DFT (PBEsol) predicts that Cr2FeS4 (space group C2/m) ((001) in-plane biaxial strain of -1.6%) has an electronic density of states near the Fermi level (within about 0.2 eV) of 0.631 states/eV per atom, an E_strain of 6.607 meV/atom and an average in-plane normal stress (+ tensile, − compressive) of -5.304 GPa.

rigid-ion Morse (force field) gives geikielite (MgTiO3) (space group R-3) a V/N of 10.6 Å³ per atom. Experimentally, MgTiO3 (R-3) has a volume of 10.26 Å³/atom (diffraction).

HISS gives Ga6PAs3Sb2 (space group P3m1) a calculated energy band gap of 0.42 eV.

r2SCAN+D3(BJ) gives AlScO3 (space group R3c) a static k value of 14.6.